monoclinic AlAs2InS2Zn2 [P21, No. 4] / r2SCAN meta-GGA / atomic volume 23 Å³/atom
MnAs [P63/mmc] / r2SCAN meta-GGA / elastic shear modulus 43 GPa / modulus of elasticity in tension 108 GPa
trigonal AsCsTe2Y2 [P-3m1, No. 164] / r2SCAN+rVV10 / atomic volume 33 Å³/atom
cubic zinc oxide (ZnO) [Pm-3n, No. 223] / DFT (PBEsol) / formation energy from the elements -1.4 eV atom⁻¹; vs experimental value: ZnO (zincite, P63mc): formation enthalpy = -83.7 kcal/mol (298 K)
trigonal C2Sn2TaV2 [P-3m1, No. 164] / DFT (PBEsol) / theoretical density 9.06 g cm⁻³ / formation energy with respect to competing phases 63 meV atom⁻¹ / electronic density of states at the Fermi level N(EF) 0.78 per eV per atom
tetragonal AgCuS4SiZn(101) slab [I-4, No. 82] / r2SCAN meta-GGA / surface energy γ 0.5 J/m2
cubic HfRu2Sc(111) slab [Fm-3m, No. 225] / r2SCAN meta-GGA / surface energy γ 2.6 J/m2
trigonal O6Rb4Sc3 [P-3m1, No. 164] / r2SCAN+rVV10 / formation energy from the elements -2.7 eV atom⁻¹
tetragonal BaLaSb [I4/mmm, No. 139] / r2SCAN+rVV10 (remark: the magnetic order is undecided) / highest magnetic moment on any atom 0.37 Bohr magnetons / volume magnetization μ0M 0.08 T / magnitude of the spin polarisation of the Fermi-level density of states 38 % / min(E_non-FM) − EFM 1 meV per magnetic atom
Sr2Y3O3N2 [I4/mmm] / r2SCAN+rVV10 / bulk modulus 132 GPa
rhombohedral Ac6P5RbTe2 [R-3m, No. 166] / r2SCAN meta-GGA / formation energy from the elements -1.7 eV atom⁻¹
tetragonal CsGa2Ge2Rh4 [I4/mmm, No. 139] / r2SCAN+rVV10 / theoretical density 7.84 g cm⁻³ / formation energy with respect to competing phases 66 meV atom⁻¹ / atomization energy per atom 4.77 eV atom⁻¹ / electronic density of states at the Fermi level N(EF) 0.40 per eV per atom
orthorhombic barium orthotitanate (Ba2TiO4) [Pnma, No. 62] / r2SCANh / calculated Eg^dir 3.50 eV / calculated band gap with SOC 3.29 eV / theoretical density 6.01 g cm⁻³ / formation energy with respect to competing phases 14 meV atom⁻¹; vs experimental value: Ba2TiO4 (P21/c): density = 5.3 g/cm³ (pycnometric)
WC-type NbN [P-6m2] / DFT (PBEsol) / atomic volume 11 Å³/atom; vs experimental value: volume = 10.44 Å³/atom (diffraction)
tetragonal Ba2Cu2LaO9Ta [P4/mmm, No. 123] / r2SCAN meta-GGA (remark: the crystal is unstable) / energy required to liberate one O2 molecule 0.55 eV per molecule
orthorhombic Hf8N(001) slab [Pnnm, No. 58] / r2SCAN meta-GGA / surface energy γ 2.2 J/m2